DFT results

| crystal | space group | system | functional | remark | result | experimental value |
|---|---|---|---|---|---|---|
| monoclinic TaNSe | P2₁/c, No. 14 | (001) surface plane, film thickness 8.4 Å | DFT (PBEsol) | - | density of electronic states g(E) within roughly 0.2 eV on either side of the Fermi level 0.112 states/eV per atom | - |
| hexagonal CaCsBr₃ | P6₃/mmc, No. 194 | neutral point defect V(Br), 30-atom supercell | hybrid DFT (HSE06) | - | computed max. energy gap near EF 3.821 eV; computed E_LUMO − E_HOMO 1.070 eV; cell spin magnetic moment 1 μ_B; largest local spin magnetic moment μ_spin 0.061 μ_B | - |
| W2CrReO12 | I4/mmm | - | DFT (PBEsol) | - | density of electronic states g(E) within roughly 0.4 eV on either side of the Fermi level 0.235 states/eV per atom | - |
| monoclinic RuVO₄ | P2₁/c, No. 14 | (010) surface plane, film thickness 9.5 Å | DFT (PBE) | - | density of electronic states g(E) within roughly 0.2 eV on either side of the Fermi level 0.631 states/eV per atom | - |
| ZnTe | F-43m | - | DFT (PBEsol) | - | volume per atom 27.9 A^3/atom | volume 28.22 Å³/atom (diffraction) |
| rhombohedral Zr₂InScN₄ | R3m, No. 160 | neutral point defect V(Zr) (site 2 of 2), pure-element reservoirs, 32-atom supercell | r²SCAN+rVV10 | doubtful: it includes the strain energy of another functional's geometry | ΔEf 3.44 eV | - |
| MnP-type PtGe | Pnma | - | DFT (PBEsol) | - | volume per atom 16.2 A^3/atom | volume 16.14 Å³/atom (diffraction) |
| chalcopyrite BeSiN₂ | - | - | DFT (r2SCAN) | - | unit cell dimension a 4.054 Å; unit-cell parameter c 8.120 Å | - |
| Sb₄SeS₅ | - | atomically thin sheet | DFT (PBEsol) | doubtful | ionisation energy 6.07 eV | - |
| ZrAl3 | C2/m | - | DFT (PBEsol) | - | density of electronic states g(E) within roughly 0.4 eV on either side of the Fermi level 0.272 states/eV per atom | - |
| hexagonal ZrSeTe | P-6m2, No. 187 | - | r²SCAN+rVV10 | - | density of electronic states g(E) within roughly 0.4 eV on either side of the Fermi level 0.388 states/eV per atom | - |
| tetragonal NiPtRu₂ | P4mm, No. 99 | (110) surface plane, film thickness 7.6 Å | DFT (r2SCAN) | - | density of electronic states g(E) within roughly 0.2 eV on either side of the Fermi level 1.283 states/eV per atom | - |
| brucite MgH₂O₂ | - | atomically thin sheet, layer count 1 | optB86b-vdW | - | electron effective mass m* 0.77 m_0 | - |
| Ti2Nb2C3N | I4/mmm | - | PET-OMAD-S (machine-learned potential) | - | aggregate shear-wave velocity VS 4.981 km s⁻¹; Debye characteristic temperature from elastic data 754.6 K | - |
| monoclinic SnSi₅Ge₆ | Pm, No. 6 | neutral point defect V(Si) (site 2 of 5), pure-element reservoirs, 24-atom supercell | DFT (PBE) | doubtful | ΔEf 2.07 eV | - |
| orthorhombic CsO₃Cl | Pmn2₁, No. 31 | (100) surface plane, film thickness 13.1 Å | PW91 | - | ionisation energy 5.97 eV | - |
| Cs2H6SnO6 | R-3 | - | DFT (PBE) | doubtful | reciprocal of the direction-averaged inverse hole effective mass 4.458 m_0 | - |
| monoclinic AlIn₃As₄ | Cm, No. 8 | (010) surface plane, film thickness 6.3 Å | DFT-LDA | - | nearest-neighbor distance averaged over all atoms 2.520 Å; distance between the top and bottom atomic planes of the slab 4.793 Å; shortest interatomic contact 2.418 Å | - |
| body-centered cubic Rb | - | neutral point defect Hᵢ, pure-element reservoirs, 32-atom supercell | MACE-MPA-0 (machine-learned potential) | - | ΔEf -0.05 eV | - |
| cubic ZnGd | Pm-3m, No. 221 | (110) surface plane, film thickness 7.7 Å | DFT (PBE) | - | electron work function 3.39 eV | - |
| 3C-SiC | - | neutral point defect Fᵢ, silicon-rich, 54 atoms/cell | SevenNet-l3i5 (machine-learned potential) | - | ΔEf 1.63 eV | - |
| Sn3SiC4 | P-43m | - | GW (G0W0 from PBE) | - | computed bandgap energy 2.04 eV | - |
| blue gold (In₂Au) | - | (110) surface plane, film thickness 4.6 Å | DFT-LDA | doubtful: it includes the strain energy of another functional's geometry | surface energy γ 0.90 J m⁻² | - |
| WTaSeTe3 | P3m1 | In substituting for W, 1 in 4 | rev-vdW-DF2 | - | density of electronic states g(E) within roughly 0.4 eV on either side of the Fermi level 0.674 states/eV per atom | - |